With PBEsol, we obtain for Be3Te2S (space group Cc) an average volume per atom of 19.2 A^3/atom.
Calculations on GeSiO$_{4}$ (space group P$\bar{4}$2$_{1}$m) with PET-OMat-S (machine-learned potential) yield an average volume per atom of 8.9 A^3/atom.
Calculations on Al$_{3}$BiAsSb (space group P3m1) with PET-OMat-S (machine-learned potential) yield an average volume per atom of 28.9 A^3/atom.
With PET-MAD-S 1.6 (machine-learned potential), we obtain for B20 PtAl (space group P213) an average volume per atom of 14.5 A^3/atom.
Calculations on TiOBr (space group Pmmn) with rev-vdW-DF2 yield an average volume per atom of 17.9 A^3/atom. Experiment gives TiOBr (Pmmn) a volume of 18.77 Å³/atom (diffraction).
Calculations on zinc(II) oxide (space group P4$_{2}$/mnm) with PBE yield an average volume per atom of 13.0 A^3/atom. As measured, ZnO (P63mc) has a volume of 11.90 Å³/atom (293 K, diffraction).
With GFN1-xTB (tight binding), we obtain for TiW$_{6}$ (space group Fmmm) an average volume per atom of 16.7 A^3/atom.
Calculations on spinel LiTi$_{2}$O$_{4}$ (space group Fd$\bar{3}$m) with PBEsol yield an average volume per atom of 10.4 A^3/atom. When it is measured, the volume is 10.55 Å³/atom (diffraction).
With PET-OMAD-S (machine-learned potential), we obtain for Si2CGe (space group P3m1) an average volume per atom of 15.0 A^3/atom.
With PET-OMat-S+D3(BJ) (machine-learned potential), we obtain for HgZnS$_{2}$ (space group P3m1) an average volume per atom of 22.5 A^3/atom.
With PBEsol, we obtain for LiCuClBr (space group P3m1) an average volume per atom of 20.8 A^3/atom.
Calculations on TiW$_{3}$Fe$_{8}$ (space group P3m1) with LDA yield an average volume per atom of 11.4 A^3/atom.